Computed values

CuAl2VN4 [I-4, no. 82] / r2SCAN meta-GGA / cell volume per atom: 11 Å3/atom
Sc2CrO6 [I-42m, no. 121] / HSE06 hybrid DFT / computed minimum direct band gap: 3.62 eV
Sn3BN3 [P63/m, no. 176] / HSE06 hybrid DFT / computed VBM–CBM gap: 0.7 eV
Na6WN4 [P63mc, no. 186] / r2SCAN meta-GGA / shear modulus: 31 GPa / Young's modulus E: 78 GPa
Ni8Ir18Sn [Immm], (011) surface, no spin / r2SCAN meta-GGA / γ_surf: 2.1 J/m2
lithium gallium ditelluride (LiGaTe2) [R32, no. 155] / r2SCAN+rVV10 / computed VBM–CBM gap: 0.7 eV [experimental value: LiGaTe2 (I-42d): band gap = 2.41 eV]
Lu7AgGe4O20 [P21/c, no. 14] / r2SCAN meta-GGA / theoretical density: 7.58 g/cc / cohesive energy of the solid: 6.11 eV atom⁻¹
Nb3Ge2 [P4/mbm, no. 127] / r2SCAN meta-GGA / cell volume per atom: 17 Å3/atom
Ba2FeS4 [Pnma, no. 62] / r2SCAN+rVV10 / total magnetic moment per atom: 0.0 Bohr magnetons per atom
TlIn2O3(OH)3 [Pmn21], (010) surface / r2SCAN+rVV10 (remark: about 1.0 eV more on a face of like energy) / semi-local DFT electron affinity (EA): 4.13 eV / E_vac − E_VBM (semilocal DFT): 5.88 eV
Fe3Zn2B [P4132, no. 213] / r2SCAN meta-GGA (remark: the magnetic order is undecided) / total magnetic moment per atom: 1.2 Bohr magnetons per atom
Nb20Co3Pt6Al [Pm] / r2SCAN meta-GGA / enthalpy of formation: -0.4 eV atom⁻¹